Simulation summary

At the SOGGA level, ScPt2In [P4/mmm] (remark: without LO-TO splitting) shows a highest Γ-point phonon frequency of 303 1/cm.

At the PET-OMat-S (machine-learned potential) level, SrCuPtGa2 [I-4m2] (remark: without LO-TO splitting) shows a highest Γ-point phonon frequency of 203 1/cm.

At the r2SCAN meta-GGA level, BaK2HfSe3S [P1] (remark: without LO-TO splitting) shows a highest Γ-point phonon frequency of 362 1/cm.

At the rVV10 level, Hf2ZrSe4Te2 [P3m1] (at 3 gigapascals) (remark: without LO-TO splitting) shows a highest Γ-point phonon frequency of 245 1/cm.

At the HSE06+D3(BJ) level, Ti2SiPTe2 [P-4m2] (in the Hf2SiPTe2 lattice) (remark: doubtful; without LO-TO splitting) shows a highest Γ-point phonon frequency of 397 1/cm.

At the SevenNet-l3i5 (machine-learned potential) level, ordered In0.25Al0.75Sb [P3m1] (remark: without LO-TO splitting) shows a highest Γ-point phonon frequency of 271 1/cm.

At the GGA-PBEsol level, CdHg5Te6 [P3m1] (ε_[0001] = -1.6%, uniaxial) (remark: without LO-TO splitting) shows a highest Γ-point phonon frequency of 151 1/cm.

According to PET-OMat-S (machine-learned potential), WP2 [C2/m] (+3% biaxial strain in the (100) plane, other dimensions held) (remark: without LO-TO splitting) has a highest Γ-point phonon frequency of 441 1/cm. In experiments on unstrained WP2 (C2/m), the highest zone-centre phonon is 508 cm⁻¹ (single crystal, Raman scattering).

At the GGA-PBEsol level, BaAg2NbS4 [I222] (remark: without LO-TO splitting) shows a highest Γ-point phonon frequency of 381 1/cm.

At the GGA-PBEsol level, zinc tungsten oxide [P2/c] (ε_[001] = +2.4%, uniaxial) (remark: without LO-TO splitting) shows a highest Γ-point phonon frequency of 878 1/cm. When unstrained ZnWO4 (wolframite, monoclinic, P2/c) is measured, the highest zone-centre phonon is 908 cm⁻¹ (powder, 300 K, Raman scattering).

At the GGA-PBEsol level, Ta4CuPtAl4 [Amm2] (remark: without LO-TO splitting) shows a highest Γ-point phonon frequency of 356 1/cm.

At the r2SCAN meta-GGA level, BaMg3La2 [P4/mmm] (uniaxial ε_[110] = -4.5%, ε⊥ = 0) (remark: without LO-TO splitting) shows a highest Γ-point phonon frequency of 224 1/cm.